DFT results

[DFT-r2SCAN] CaMn2Sb2 (P-3m1): largest spin moment on one atom = 4.228 μB; vs experiment: ordered moment = 3.46 μB (for Mn, neutron diffraction)
[PET-MAD-S 1.6 (machine-learned potential)] D019 Ti3Ga (P63/mmc): volume = 16.2 Å³ per atom; vs experiment: volume = 16.54 Å³/atom (diffraction)